Calculated properties

Calculations on MoRu2Ni (space group P4/mmm) with GGA-PBEsol yield a Debye characteristic temperature from elastic data of 526.7 K. With AM05, we obtain for iron monoaluminide (space group Imma) (at 2 GPa) an atomic volume of 12.0 Å³/atom. Experiment gives FeAl (Pm-3m) at ambient pressure a volume of 12.32 Å³/atom (diffraction). With PET-OMAD-S (machine-learned potential), we obtain for HfRuN2 (space group Pmma) a wavenumber of the lowest-lying optical phonon at the Brillouin zone centre (negative if imaginary) of 95.99 cm^-1. Calculations on zinc metavanadate (space group Amm2) (at 2 GPa) with MACE-MPA-0 (machine-learned potential) yield an atomic volume of 15.4 Å³/atom. Experimentally, ZnV2O6 (C2) at ambient pressure has a volume of 11.07 Å³/atom (diffraction). With GGA-PBEsol, we obtain for PbSi3Ge4 (space group Pm) a density of states N(E) averaged over approximately EF ± 0.2 eV of 0.042 states/eV per atom. With GGA-PBEsol, we obtain for Pb2HgSeTe2 (space group P1) an atomic volume of 31.0 Å³/atom. Calculations on Ta6VCr2Co3 (space group Immm) with MACE-MPA-0 (machine-learned potential) yield an atomic volume of 14.7 Å³/atom. Calculations on VPdSi (space group P6_3/mmc) with r2SCAN meta-GGA yield an atomic volume of 14.1 Å³/atom.